Formula, Space group, Method, Remark, Result, experiment
InY3O6, "R-3, no. 148", G0W0 with the Bethe-Salpeter equation (from r²SCAN), "estimated for the indirect exciton, with the direct one at 5.47 eV", theoretical optical gap E_opt from G_0W_0 plus the Bethe-Salpeter equation 5.30 eV, "Y1.5In0.5O3 (alloy, Ia-3): band gap = 4.7 eV (film, UV-vis transmission)"
perovskite lanthanum indate, -, G0W0 with the Bethe-Salpeter equation (from r²SCAN), -, theoretical optical gap E_opt from G_0W_0 plus the Bethe-Salpeter equation 4.44 eV; lowest direct excitonic transition energy from G₀W₀ and the Bethe–Salpeter equation 4.44 eV; theoretical binding energy of the exciton associated with the optical gap 0.26 eV, -